Cd3STe2 [P-3m1], on the lattice of Ca3STe2
functional: MS-B86bl
theoretical E_gap: 0.00 eV

SO2 [P212121]
functional: B3LYP
theoretical E_gap: 4.49 eV

CuNiO2 [C2/m], +1% biaxial strain in the (001) plane, other dimensions held
functional: DFT (LDA)
magnetization M: 0.24 μB per atom

PtSi [Cmcm]
functional: r2SCAN-L
cell volume per atom: 16.3 Å³/atom
expt.: PtSi (Pnma): volume = 14.95 Å³/atom (diffraction)

La4S2TeSeH4 [No. 12], (001) biaxial strain, ε = +1.6%
functional: DFT-r2SCAN
static k value: 16.1

Sr2MgZn [No. 65]
functional: DFT-HSE06
near-Fermi-level density of states (DOS, window half-width ≈ 0.4 eV): 0.697 states/eV per atom

Be5Pt [No. 216], -3.6% biaxial (001) strain at constant perpendicular cell length
functional: MS0
theoretical E_gap: 0.00 eV

HfTaMo2C4 [Cmmm]
functional: DFT-r2SCAN
cell volume per atom: 11.0 Å³/atom

Ca2PtO4 [No. 65]
functional: DFT-PBEsol
bulk modulus B0: 104 GPa

Ti5Nb3 [P4/mmm]
functional: DFT-PBEsol
bulk modulus B0: 134 GPa

InGa2N2As [No. 44], (001) biaxial strain, ε = -1.5%
functional: DFT (LDA)
theoretical E_gap: 0.00 eV

ScAu2AgGa2 [No. 164]
functional: r2SCAN+D3(BJ)+SOC
near-Fermi-level density of states (DOS, window half-width ≈ 0.2 eV): 0.432 states/eV per atom